| Crystal | Symmetry | System | Functional | Remark | Result | experiment |
|---|---|---|---|---|---|---|
| rock-salt TiN | Fm-3m | - | PBE | - | average DOS within approximately ±0.2 eV of the Fermi level 0.423 states/eV per atom; avg. Fermi velocity vF 7.045 10⁵ m/s; G_VRH 186.2 GPa; polycrystalline Young's modulus (Hill) 457.1 GPa; second-order elastic constant C11 582.0 GPa; second-order elastic constant C12 128.8 GPa | shear modulus = 173 GPa (Brillouin scattering), Young's modulus = 450 GPa (298 K), C11 = 631 GPa (cubic), C12 = 171 GPa (cubic) |
| ordered Ga₀.₇₅Al₀.₂₅ | P4/mmm, no. 123 | - | PBE | - | average DOS within approximately ±0.2 eV of the Fermi level 0.383 states/eV per atom | - |
| antifluorite Mg₂Sn | Fm3̄m, no. 225 | at 2 gigapascals | PBE | - | average DOS within approximately ±0.2 eV of the Fermi level 0.077 states/eV per atom | - |
| β-Co | - | - | PBEsol | - | average DOS within approximately ±0.2 eV of the Fermi level 1.125 states/eV per atom; avg. Fermi velocity vF 3.856 10⁵ m/s; spin polarization near EF -73.22 %; G_VRH 117.7 GPa; polycrystalline Young's modulus (Hill) 303.3 GPa; second-order elastic constant C11 333.0 GPa | Young's modulus = 199.7 GPa (β (fcc), 298 K), C11 = 225 GPa (298 K); Co (P63/mmc): shear modulus = 75 GPa |
| α-MoB | - | - | PBEsol | doubtful: the average over energy may be far from the value at the Fermi level itself, and can even change the other way | average DOS within approximately ±0.2 eV of the Fermi level 0.323 states/eV per atom | - |
| B20 PtAl | - | at 9 gigapascals | PBE | doubtful | average DOS within approximately ±0.2 eV of the Fermi level 0.155 states/eV per atom | - |
| Mo1 S3 Ti1 | P2₁/m, no. 11 | biaxial ε∥ = -0.75%, (001) plane | PBEsol | - | average DOS within approximately ±0.2 eV of the Fermi level 0.331 states/eV per atom; strain energy 1.277 meV per atom; mean in-plane normal stress in the tension-positive convention -1.549 GPa | - |
| Co2 Ru1 Si1 | Fm3̄m, no. 225 | - | LDA | - | average DOS within approximately ±0.2 eV of the Fermi level 1.622 states/eV per atom; avg. Fermi velocity vF 1.751 10⁵ m/s; spin polarization near EF -56.43 %; largest on-site spin moment 1.162 μ_B | - |
| Al1 B1 N1 Sb1 | Pmm2, no. 25 | at 6 gigapascals | PBEsol | - | average DOS within approximately ±0.2 eV of the Fermi level 0.224 states/eV per atom; avg. Fermi velocity vF 7.603 10⁵ m/s | - |
| Nb1 Sc1 Sn4 | F222, no. 22 | biaxial ε∥ = +2%, (010) plane | revPBE | - | average DOS within approximately ±0.2 eV of the Fermi level 0.520 states/eV per atom; strain energy 12.15 meV per atom; mean in-plane normal stress in the tension-positive convention 3.835 GPa | - |
| Ru2 Ta1 Ti1 | P4/mmm, no. 123 | constrained to the TiWRu₂ lattice | AM05 | - | average DOS within approximately ±0.2 eV of the Fermi level 0.758 states/eV per atom; avg. Fermi velocity vF 4.242 10⁵ m/s | - |
| MgZn | Pm-3m | - | PBE | - | average DOS within approximately ±0.2 eV of the Fermi level 0.329 states/eV per atom; avg. Fermi velocity vF 13.01 10⁵ m/s; ΔE (vs. P63/mmc phase) 4.89 meV per atom | - |